Simulation summary

r²SCAN gives LiSrN2 (space group Pnma) a heat of formation of -0.45 eV per atom.

r2SCAN+U gives KLa2FeO4 (space group P-6m2) a heat of formation of -2.73 eV per atom.

r²SCAN predicts that Cu2ZnGeTe4 (space group No. 121) has a heat of formation of -0.23 eV per atom.

HSEsol gives pyrite-type magnesium ditelluride a heat of formation of -0.72 eV per atom.

r2SCAN+rVV10 gives PdRuF7 (space group No. 11) a heat of formation of -1.73 eV per atom.

GGA-PBE gives CsGeF5 (space group C2221) a heat of formation of -2.63 eV per atom.

r2SCAN+U gives Cr3NF5 (space group P1) a heat of formation of -2.21 eV per atom.

GGA-PBE gives silver indium sulfide (space group No. 155) a heat of formation of -0.35 eV per atom.

r²SCAN predicts that D022 TiAl3 (space group I4/mmm) has a heat of formation of -0.43 eV per atom. As measured, it has a formation enthalpy of -34 kcal/mol.

rev-vdW-DF2 gives ordered TaTe0.5Se1.5 (space group No. 156) a heat of formation of -0.67 eV per atom.

GGA-PBE predicts that CoBeB (space group P4/nmm) has a heat of formation of -0.26 eV per atom.

r²SCAN predicts that Hf3Mo2Ga4 (space group No. 193) has a heat of formation of -0.44 eV per atom.

r2SCAN+rVV10 predicts that Be3O(P2O7) (space group No. 160) has a heat of formation of -2.59 eV per atom.

r²SCAN gives Mg4V2O9 (space group No. 2) (no spin) a heat of formation of -2.67 eV per atom.

r²SCAN predicts that Lu2HfO4S (space group No. 63) has a heat of formation of -3.49 eV per atom.

r²SCAN gives CoVS2 (space group P3m1) a heat of formation of -0.82 eV per atom.

HSEsol predicts that ordered KBr0.5Cl0.5 (space group No. 36) has a heat of formation of -1.98 eV per atom.

r2SCAN+rVV10 gives Ag2TcI6 (space group P-31m) a heat of formation of -0.19 eV per atom.

r²SCAN predicts that Mn4WN5 (space group No. 4) has a heat of formation of -0.56 eV per atom.

r2SCAN+rVV10 predicts that Cs4Zn7Te5O24 (space group No. 149) has a heat of formation of -1.48 eV per atom.

HSEsol predicts that potassium disulfide (space group No. 189) has a heat of formation of -1.04 eV per atom. Experimentally, K2S2 (P-62m) has a formation enthalpy of -432 kJ/mol (powder, 298.15 K, National Bureau of Standards selected value from evaluated thermochemical measurements).

r²SCAN gives SrB2O3F2 (space group No. 4) a heat of formation of -3.19 eV per atom.

r²SCAN gives KVO(BO3) (space group No. 174) a heat of formation of -2.48 eV per atom.

r²SCAN gives marcasite-type ruthenium ditelluride a heat of formation of -0.40 eV per atom. When RuTe2 (Pa-3) is measured, the formation enthalpy is -121.1 kJ/mol (powder, 298.15 K, Knudsen effusion mass spectrometry at 860-1030 K).

r2SCAN+rVV10 gives Ga2AlTe3 (space group No. 8) a heat of formation of -0.42 eV per atom.

GGA-PBE gives D022 VNi3 (space group No. 139) a heat of formation of -0.25 eV per atom.

GGA-PBE predicts that Cs2CuF5 (space group No. 139) has a heat of formation of -2.17 eV per atom.

r2SCAN+U+rVV10 predicts that AgMoCl6 (space group No. 5) has a heat of formation of -0.84 eV per atom.

r2SCAN+D4 predicts that HfMoO4(TeO3) (space group No. 147) has a heat of formation of -2.28 eV per atom.

r²SCAN gives Ra2YPaO6 (space group R-3) a heat of formation of -3.58 eV per atom.

r2SCAN+rVV10 predicts that Cs3SnF5 (space group No. 7) has a heat of formation of -2.83 eV per atom.

rev-vdW-DF2 predicts that lead bromide iodide (space group No. 62) has a heat of formation of -0.78 eV per atom.